Compound, Space group, System, Functional, Remark, Result, experiment
Ti2InC MAX phase, -, -, rVV10, -, V/N 15.4 Å³/atom, -
HfPtSn, F-43m, -, B3LYP, -, computed smallest valence-to-conduction band separation at the same k-point 2.80 eV, -
potassium silver vanadium oxide KAg11V4O16, Pbca, -, SCAN, -, computed band-gap energy 1.12 eV, -
palladium (Pd), -, -, rev-vdW-DF2, -, speed of sound for longitudinal waves 4.54 km/s; speed of sound (shear) 2.00 km/s; Debye temperature 270 K, "longitudinal speed of sound = 4540 m/s (fcc, 293 K), transverse speed of sound = 1900 m/s (fcc), Debye temperature = 275 K (from elastic constants, elastic constants extrapolated to 0 K)"
BiTaO4, Pnna, -, BLYP, -, unit-cell edge length a 5.818 Å; length of lattice vector b 12.059 Å; length of lattice vector c 5.107 Å, "a = 5.638, b = 11.773, c = 4.961 Å (diffraction, on the paper's own axes)"
Na2Ga2GeS6, Fdd2, -, r²SCAN+rVV10, -, E_coh 3.77 eV/atom, -
beta-magnesium molybdate, -, -, PBE0, -, unit-cell edge length a 10.299 Å; length of lattice vector b 9.309 Å; length of lattice vector c 7.028 Å; unit-cell angle β 106.67 degrees, -
aragonite-type barium carbonate, -, -, HSE06, -, formation energy from the elements -2.37 eV/atom, formation enthalpy = -1218.8 kJ/mol (298 K)
AuCu3-type LuPd3, -, -, OFR2, -, unit-cell edge length a 4.026 Å, a = 4.036 Å (diffraction)
europium indium phosphide Eu3In2P4, Pnnm, -, AM05, -, unit-cell edge length a 6.404 Å; length of lattice vector b 15.731 Å; length of lattice vector c 4.242 Å, "a = 6.699, b = 16.097, c = 4.271 Å (90 K, diffraction, on the paper's own axes)"
neodymium tetraboride (NdB4), P4/mbm, -, optB86b-vdW, -, V/N 10.7 Å³/atom, volume = 10.56 Å³/atom (diffraction)
samarium bismuth tungsten oxide SmBiW2O9, Pnma, on the r2SCAN structure, HSE06, 4f levels left out, computed band-gap energy 4.39 eV, -
rubidium terbium selenide RbTbSe2, R-3m, on the r2SCAN+rVV10 structure, G0W0@r²SCAN, 4f levels left out, computed smallest valence-to-conduction band separation at the same k-point 4.28 eV, -
rubidium hexafluorozirconate (Rb2ZrF6), P-3m1, -, MS2, -, unit-cell edge length a 6.139 Å; length of lattice vector c 4.789 Å, "a = 6.16, c = 4.82 Å (X-ray diffraction)"
Ba2GdInSe5, Cmc21, -, r²SCAN+D4, -, V/N 30.2 Å³/atom, "volume = 29.57 Å³/atom (153 K, diffraction)"
defect chalcopyrite mercury thiogallate, -, on the r2SCAN structure, r²SCAN0, -, computed band-gap energy 3.56 eV, "band gap = 2.84 eV (single crystal, photoelectric measurements)"
rock-salt scandium mononitride, -, -, PBE0, -, formation energy from the elements -2.08 eV/atom, "formation enthalpy = -285 kJ/mol, or -1.48 eV/atom (298 K)"
CaMn2O4 marokite, -, -, vdW-DF-cx, in its own antiferromagnetic order, magnetic moment per atom 0.00 μB per atom, -
Ba2CuTeO6, C2/m, -, PBE0, the highest of several in any direction, zone-center LO phonon frequency 750 cm⁻¹, -
rock-salt VO, Fm-3m, -, PBEsol, -, V/N 9.2 Å³/atom, volume = 8.57 Å³/atom (diffraction)
terbium vanadate (TbVO4), I4_1/amd, -, vdW-DF2, -, unit-cell edge length a 7.302 Å; length of lattice vector c 6.460 Å, "a = 7.15, c = 6.31 Å (diffraction)"
δ-TiH2, Fm-3m, -, BEEF-vdW, -, magnetic moment per atom 0.03 μB per atom, -
ThO2, Fm-3m, -, HSE06+D3, -, bulk modulus 213 GPa, bulk modulus = 193 GPa (298 K)
dolomite CaMg(CO3)2, R-3, -, vdW-DF-cx, -, formation energy from the elements -2.26 eV/atom, "formation enthalpy = -2324 kJ/mol (powder, 298.15 K, HCl solution calorimetry)"